When Cd3PbSe4 in Pmmm, #47 is calculated with PET-OMat-S (machine-learned potential), the average volume per atom is 25.3 A^3/atom. When ordered Mo0.5W0.5SeTe in P3m1, #156 is calculated with rVV10, the min. optical phonon freq. at Γ (imag. as negative) is 21.70 1/cm. When Ta6C5 in C2/m is calculated with DFT (PBEsol), the incompressibility is 289 GPa. When RbTaF6 in Fm-3m, #225 (+3% axial strain along [111] at fixed cross-section) is calculated with DFT (PBEsol), the total (electronic + ionic) dielectric constant is 3.8. When FeGe2 in P42/mnm, #136 is calculated with SevenNet-0 (machine-learned potential), the min. optical phonon freq. at Γ (imag. as negative) is -60.93 1/cm. We ran PET-OMat-S (machine-learned potential) on Zn6Se5S in P31m, #157 and found that its G_VRH is 27.45 GPa, its VRH Young's modulus is 70.97 GPa, its highest zone-center phonon frequency of the computed cell is 278.7 1/cm, its E_mix (ref. ZnS and ZnSe, both P63mc) is 3.372 meV atom⁻¹, its ν (Hill average) is 0.293 and its longitudinal wave velocity of the polycrystalline aggregate is 4.363 km s⁻¹. When AsF3 in Ama2, #40 is calculated with DFT-LDA, the calculated VBM–CBM gap is 4.97 eV. When Ta2Nb3VN6 in P-6m2, #187 is calculated with HISS, the calculated VBM–CBM gap is 0.00 eV. When La4Se3O4 in Amm2, #38 is calculated with r2SCAN meta-GGA, the a-axis length is 8.551 Å, the b-axis length is 4.111 Å, the unit-cell parameter c is 13.25 Å, the volumetric mass density is 6.106 g/cm3, the average nearest-neighbor distance is 2.475 Å and the shortest center-to-vertex distance in the O coordination polyhedron is 2.356 Å. Measurements on it find a = 8.59, b = 4.101, c = 13.232 Å (diffraction, on the paper's own axes) and a density of 6.1 g/cm³ (single crystal, X-ray diffraction). We ran TM on ordered Y2Hf0.5Zr0.5N3 in C2/m, #12 (-1.2% (001) biaxial strain) and found that its calculated VBM–CBM gap is 0.00 eV. When ordered In0.8Ga0.2P0.8As0.2 in Imm2, #44 is calculated with HSE06 hybrid DFT (remark: without LO-TO splitting), the highest Γ-point phonon frequency is 349 1/cm. When Y3AgAl3Si2 in P-62m, #189 is calculated with r2SCAN meta-GGA, the ρ(300 K) is 52.8 micro-ohm cm. When Ca3At2I4 in P-1 is calculated with r2SCAN+D3(BJ), the average volume per atom is 41.5 A^3/atom. When BiTe in Fm-3m, #225 is calculated with BEEF-vdW (remark: without LO-TO splitting), the highest Γ-point phonon frequency is 84 1/cm. Experiment gives BiTe (P-3m1) a highest zone-centre phonon of 128 cm⁻¹ (film, Raman at room temperature). When YZnNiSn2 in I-4m2, #119 (lattice fixed to that of YZnNiGe2) is calculated with HSE06 hybrid DFT, the N(E) within ~0.2 eV of EF is 0.158 states/eV per atom. When Ba2CuO3 in Immm, #71 (+1% axial strain along [001] at fixed cross-section) is calculated with DFT (PBEsol), the N(E) within ~0.2 eV of EF is 0.117 states/eV per atom, the E_strain is 0.855 meV atom⁻¹ and the σ_uniaxial (tensile > 0) is 1.616 GPa. When TlGeSbI6 in P312, #149 is calculated with DFT (PBEsol), the incompressibility is 15 GPa. We ran HSE06 hybrid DFT on K2InLiTeSe in I212121, #24 (remark: without LO-TO splitting) and found that its highest Γ-point phonon frequency is 332 1/cm. We ran r2SCAN meta-GGA on SrMgAg2In2 in P-3m1, #164 and found that its min. optical phonon freq. at Γ (imag. as negative) is 51.07 1/cm. When Ti3Sn in Pm-3n, #223 is calculated with PET-OMat-S (machine-learned potential), the min. optical phonon freq. at Γ (imag. as negative) is 78.99 1/cm. We ran r2SCAN meta-GGA on Mg2C3 in C2/m, #12 (+3% (100) biaxial strain) and found that its calculated Eg (direct) is 2.170 eV. We ran DFT (PBEsol) on TaAuAg in P4/nmm, #129 (remark: without LO-TO splitting) and found that its highest Γ-point phonon frequency is 192 1/cm. We ran DFT (PBEsol) on ordered Ga0.75Al0.25P0.25Sb0.75 in R3m, #160 and found that its min. optical phonon freq. at Γ (imag. as negative) is 38.10 1/cm. We ran SevenNet-0 (machine-learned potential) on CaSiTeO6 in P-6c2, #188 (+1.5% strain applied along the [0001] axis) and found that its E_strain is 1.110 meV atom⁻¹ and its σ_uniaxial (tensile > 0) is 1.902 GPa.